Simulation summary

compound; space group; system; experiment; theory; remark; calculated smallest direct gap [eV]
orthorhombic HfCuTlS3(110) surface; Cmcm; 10.6 Å thin film; -; DFT-r2SCAN; -; 1.280
hexagonal YH3O3(10-10) surface; -; 10.8 Å thin film; -; DFT-PBEsol; -; 3.858
tetragonal CaRbCl3(101) surface; P4/mbm; 8.7 Å thin film; -; HSE12; -; 6.475
rhombohedral AcOH(10-10) surface; R-3m; 4.8 Å thin film; -; BEEF-vdW; -; 1.165
monoclinic ScSe2(001) surface; C2/m; 15.7 Å thin film; -; DFT (LDA); -; 0.887
monoclinic VSr2N3(001) surface; C2/c; 6.1 Å thin film; -; HISS+SOC; -; 3.166
hexagonal YFrO2(11-20) surface; P63/mmc; 7.1 Å thin film; -; DFT-HSE06; -; 2.750
In2Ga3P2Sb3; Cm; (010) surface, 6.4 Å film; -; DFT-r2SCAN; -; 0.796
monoclinic SrAsH(110) surface; P21/m; 15.8 Å thin film; -; HISS; -; 1.714
KIrS2; -; (11-20) film, about 11 Å thick (on the ordered crystal's own axes), with Ag for the outermost K; -; DFT-HSE06; -; 1.503
trigonal TeAsCl; P3m1; -; -; DFT (LDA); -; 1.033
monoclinic ordered Mg0.5Cd0.5S(010) surface; Cm; 8.1 Å thin film; -; DFT-HSE06; -; 3.500
orthorhombic InZnNO(010) surface; Pmc21; 5.8 Å thin film; -; evGW0@r²SCAN; doubtful: the cells may differ in a second way, such as a distortion that only some of them made, so their differences needn't come from the stated change; 2.718
monoclinic Cs2TeO2F4(010) surface; C2/m; 9.4 Å thin film; -; HSE12s; -; 5.458
monoclinic ordered Mg0.25Zn0.75S(010) surface; Cm; 9.6 Å thin film; Mg0.25Zn0.75S (alloy, P63mc): band gap = 3.95 eV (film, 300 K, optical transmission); DFT-r2SCAN; -; 3.302
PtSe2Br2; C2/m; sheet, 1 layer; -; evGW0@r²SCAN; -; 2.323
InGa2Te3; Cm; -; -; rVV10; -; 0.252
monoclinic TaMg2N3; C2/m; -; -; DFT-r2SCAN; -; 1.915
CsRbLa2O4; P-6m2; (11-20) surface, 7.4 Å film; -; DFT-HSE06; -; 2.695
monoclinic ordered PbS0.25Se0.75(010) surface; C2/m; 10.7 Å thin film; -; DFT-HSE06; -; 0.874
tetragonal InKTe2(100) surface; I4/mcm; 17.1 Å thin film; -; HISS+SOC; -; 2.086
trigonal ordered In0.75Al0.25Sb(11-20) surface; P3m1; 4.5 Å thin film; -; DFT-HSE06; -; 2.001
tetragonal Cu2SrSiS4(100) surface; I-42m; 9.2 Å thin film; bulk Cu2SrSiS4 (P31): smallest direct gap = 3.4 eV (powder, diffuse reflectance); DFT-HSE06; -; 2.520
trigonal ordered Mg0.5Cd0.25Hg0.25Te(11-20) surface; P3m1; 6.9 Å thin film; -; HISS; -; 2.826